Calculations on PtCuAl4 [I422] with DFT (PBEsol) yield a lattice constant a of 6.086 Å and a lattice constant c of 4.967 Å. Calculations on a vanadium dopant on a Ti site in cubic strontium titanium oxide [Pm-3m] (25% V) with DFT (PBEsol) yield a lattice constant a of 3.878 Å, a mean distance from the doped site to its 6 nearest neighbours of 1.908 Å and a change in volume per atom of -1.399 %. With PBE+D3(BJ), we obtain for HfZrSe2Te2 [P2/m] a lattice constant a of 6.413 Å, a lattice constant b of 3.759 Å and a lattice constant c of 6.595 Å. Calculations on B1 lutetium monosulfide with DFT (PBEsol) yield a lattice constant a of 5.306 Å, a density of 9.206 g/cm³, a mean distance to the nearest neighbour of 2.653 Å and a shortest distance between two atoms of 2.653 Å. As measured, it has a = 5.323 Å (diffraction). Calculations on Sn_As in ordered In0.5Al0.5As0.5P0.5 [P3m1] (1 in 9) with r2SCAN meta-GGA yield a lattice constant a of 4.099 Å, a lattice constant c of 6.767 Å, a mean distance from the doped site to its 4 nearest neighbours of 2.662 Å and a change in volume per atom of 1.535 %. Calculations on C_N in MAX-phase Ti2AlN (1 in 8) with DFT (PBEsol) yield a lattice constant a of 2.974 Å, a lattice constant c of 13.53 Å, a mean distance from the doped site to its 6 nearest neighbours of 2.076 Å and a change in volume per atom of 0.670 %. Calculations on SnGe [Imm2] with r2SCAN meta-GGA yield a lattice constant a of 4.324 Å, a lattice constant b of 4.338 Å and a lattice constant c of 30.78 Å. With r2SCAN meta-GGA, we obtain for Ge_As in InGaAl4P4As2 [C2] (1 in 6) a lattice constant a of 5.595 Å, a lattice constant b of 16.94 Å, a lattice constant c of 5.597 Å, a mean distance from the doped site to its 4 nearest neighbours of 2.481 Å and a change in volume per atom of 0.242 %. Calculations on Nb_W (site 2 of 2) in ordered W0.5Mo0.5N [P3m1] (1 in 8) with DFT (PBE) yield a lattice constant a of 5.748 Å, a lattice constant c of 5.729 Å, a mean distance from the doped site to its 6 nearest neighbours of 2.216 Å and a change in volume per atom of 0.358 %. With DFT (PBEsol), we obtain for gallium monophosphide (GaP) [I-4m2] (under +1.5% of biaxial strain in the (001) plane) a lattice constant a of 3.901 Å and a lattice constant c of 5.362 Å. With r2SCAN meta-GGA, we obtain for Ga_Al in CsCl-type IrAl (1 in 16) a lattice constant a of 2.997 Å, a mean distance from the doped site to its 8 nearest neighbours of 2.603 Å and a change in volume per atom of 0.217 %. Calculations on Nb_Zr in ZrPtSi [F-43m] (1 in 8) with DFT (PBE) yield a lattice constant a of 6.114 Å, a mean distance from the doped site to its 4 nearest neighbours of 2.581 Å and a change in volume per atom of -0.770 %. With DFT (PBE), we obtain for vanadium(IV) oxide (VO2) [Pnma] a lattice constant a of 5.940 Å, a lattice constant b of 3.850 Å, a lattice constant c of 8.431 Å, a density of 2.857 g/cm³, a mean distance to the nearest neighbour of 1.802 Å and a shortest distance between two atoms of 1.767 Å. In experiments on VO2 (P21/c), the density is 4.68 g/cm³. Calculations on Sb_Hg (next to 1 S and 3 Se) in ordered HgS0.5Se0.5 [P3m1] (1 in 16) with r2SCAN meta-GGA yield a lattice constant a of 4.270 Å, a lattice constant c of 14.33 Å, a mean distance from the doped site to its 4 nearest neighbours of 2.779 Å and a change in volume per atom of 1.814 %. Calculations on O_N (next to 3 Hf and 3 Zr) in HfZrTiN3 [P3m1] (1 in 12) with DFT (PBE) yield a lattice constant a of 3.170 Å, a lattice constant c of 7.714 Å, a mean distance from the doped site to its 6 nearest neighbours of 2.327 Å and a change in volume per atom of 0.109 %. Calculations on ordered PbS0.5Se0.5 [R-3m] with DFT (PBEsol) yield a lattice constant a of 4.241 Å and a lattice constant c of 20.82 Å. Calculations on Cu [Fm-3m] with DFT (PBEsol) yield a lattice constant a of 3.559 Å. Experiment gives it a = 3.615 Å (fcc). Calculations on antiperovskite Co3InN with DFT (PBEsol) yield a lattice constant a of 3.791 Å, a density of 9.313 g/cm³, a mean distance to the nearest neighbour of 2.053 Å and a mean distance from Co to its 2 nearest neighbours of 1.896 Å. As measured, it has a = 3.854 Å (powder diffraction). With DFT (PBEsol), we obtain for Pb_Ga (4-fold site) in Ga4SnO8 [C2/m] (1 in 8) a lattice constant a of 12.29 Å, a lattice constant b of 3.157 Å, a lattice constant c of 9.806 Å, a mean distance from the doped site to its 4 nearest neighbours of 2.144 Å and a change in volume per atom of 4.180 %. Calculations on TiMoC [P3m1] with DFT (PBEsol) yield a lattice constant a of 2.988 Å, a lattice constant c of 4.777 Å, a density of 7.008 g/cm³, a mean distance to the nearest neighbour of 2.101 Å and a shortest distance between two atoms of 2.096 Å. Calculations on Al_Si (10-fold site) in ordered Zr0.5Ti0.5GeSi [C2] (8.33% Al) with DFT (PBEsol) yield a lattice constant a of 5.024 Å, a lattice constant b of 8.583 Å, a lattice constant c of 5.091 Å, a mean distance from the doped site to its 10 nearest neighbours of 2.804 Å and a change in volume per atom of 0.574 %. With r2SCAN meta-GGA, we obtain for In2GaP3 [Imm2] a lattice constant a of 4.057 Å, a lattice constant b of 12.20 Å and a lattice constant c of 5.771 Å. Calculations on LiSi2N3 [Cmc21] with DFT-LDA yield a lattice constant a of 9.168 Å, a lattice constant b of 5.250 Å, a lattice constant c of 4.753 Å, a density of 3.053 g/cm³, a mean distance to the nearest neighbour of 1.761 Å and a shortest distance between two atoms of 1.678 Å. In experiments on it, a = 9.213, b = 5.298, c = 4.78 Å (293 K, powder XRD, on the paper's own axes). With DFT (PBEsol), we obtain for BaLaCuBO5 [P4bm] a lattice constant a of 5.517 Å, a lattice constant c of 7.500 Å, a density of 6.265 g/cm³, a mean distance to the nearest neighbour of 1.852 Å and a mean distance from Ba to its 8 nearest neighbours of 2.831 Å. In experiments on it, a = 5.574, c = 7.505 Å (diffraction). Calculations on Mn_Cd in hexagonal cadmium(II) sulfide (1 in 18) with DFT (PBE) yield a lattice constant a of 4.179 Å, a lattice constant c of 6.802 Å, a mean distance from the doped site to its 4 nearest neighbours of 2.425 Å and a change in volume per atom of -1.055 %. With r2SCAN meta-GGA, we obtain for L12 Pd3Au a lattice constant a of 3.967 Å. Calculations on Cd2V2O7 [C2/m] with DFT (PBEsol) yield a lattice constant a of 6.986 Å, a lattice constant b of 9.056 Å, a lattice constant c of 5.014 Å, a density of 4.715 g/cm³, a mean distance to the nearest neighbour of 1.806 Å and a β of the conventional cell of 103.0 °. When it is measured, a = 7.079, c = 4.976 Å (powder X-ray diffraction, on the paper's own axes). Calculations on ordered Mg0.4Zn0.6O [Cm] with DFT (PBE) yield a lattice constant a of 10.80 Å, a lattice constant b of 3.275 Å and a lattice constant c of 7.993 Å. With r2SCAN meta-GGA, we obtain for N substituting for O in CsOs2O6 [I41/amd] (1 in 24) a lattice constant a of 7.177 Å, a lattice constant c of 10.15 Å, a mean distance from the doped site to its 2 nearest neighbours of 1.779 Å and a change in volume per atom of -0.044 %. Calculations on Ge2Si9C [P3m1] with DFT (PBEsol) yield a lattice constant a of 3.746 Å and a lattice constant c of 18.65 Å. Calculations on P_Sb (6-fold site) in Fe2InSb [P-6m2] (16.7% P) with DFT (PBEsol) yield a lattice constant a of 5.174 Å, a lattice constant c of 8.797 Å, a mean distance from the doped site to its 6 nearest neighbours of 2.587 Å and a change in volume per atom of -1.803 %. Calculations on B substituting for C in Ti2CN [P4/mmm] (1 in 8) with DFT (PBEsol) yield a lattice constant a of 3.012 Å, a lattice constant c of 4.251 Å, a mean distance from the doped site to its 6 nearest neighbours of 2.157 Å and a change in volume per atom of 0.651 %.